First-principles data

Formula & Space group & System & Method & Remark & Result & experiment \\
\hline
Er$_{2}$Mg$_{3}$Sb$_{4}$ & #164 & - & HSE & 4f levels left out & calculated least direct gap 0.49 eV & - \\
CaCu5-type lanthanum pentanickel & - & u: 8.5, double counting: fixed, kelvin: 600 & PBEsol+DMFT at 600 K with U = 8.5 eV and a fixed double counting & - & magnetic ions' share of the states at the poorer edge of the gap by DMFT, taken as 0 if there is no gap or a wide band sets it 0.0 % & - \\
arsenic (As) & #140 & - & GGA-PBE & - & formation energy 0.24 eV/atom & As (γ, yellow, cubic): formation enthalpy 3.5 kcal/mol (298 K, relative to gray alpha As) \\
Ba$_{2}$CuO$_{2}$Cl & #166 & - & GGA-PBE & - & calculated least direct gap 2.36 eV & - \\
BaFe2O4 & C2/c & - & r²SCAN & - & volume 15.6 Å³/atom & BaFe2O4 (Cmc21): volume 15.40 Å³/atom (diffraction) \\
Hf$_{2}$Te$_{3}$ & #148 & - & r²SCAN+rVV10 & - & density 8.91 g/cm³; energy above competing phases 11 meV/atom; cohesive energy 5.08 eV/atom; states at Fermi level 0.37 per eV per atom & - \\
BiMnTaO$_{6}$ & #163 & - & a Pourbaix diagram (r²SCAN+U, with tabulated energies of ions and oxides) & - & largest share of its atoms other than O and H that dissolve or leave as gas at pH 0 from 1.23 to 1.8 V 33 %; volume of the solids with oxygen that it turns into where it is least stable at pH 0 from 1.23 to 1.8 V, over its own 0.7; largest driving force to decompose in water at pH 0 from 1.23 to 1.8 V 0.11 eV per atom & - \\
magnesium selenate (MgSeO$_{4}$) & #63 & - & GGA-PBE & - & density 3.63 g/cm³; energy above competing phases -64 meV/atom; cohesive energy 4.17 eV/atom & - \\
Li$_{2}$MgZrO$_{4}$ & #119 & - & r²SCAN & - & density 4.06 g/cm³; cohesive energy 5.68 eV/atom & - \\
CuHgSI & Pna21 & - & GGA-PBE & - & density 6.42 g/cm³; energy above competing phases 17 meV/atom; cohesive energy 2.24 eV/atom & CuHgSI (orthorhombic, low-temperature): density 6.71 g/cm³ \\
Sc$_{2}$H & #164 & - & GGA-PBE & - & formation energy -0.31 eV/atom & - \\
SrLuCuFeO5 & P4mm & double counting: fixed, kelvin: 600 & PBEsol+DMFT at 600 K with a fixed double counting, paramagnetic & - & paramagnet's gap by DMFT 0.0 eV; paramagnet's largest lasting local moment along one axis by DMFT 4.0 μB; largest instantaneous local moment along one axis by DMFT 4.09 μB & - \\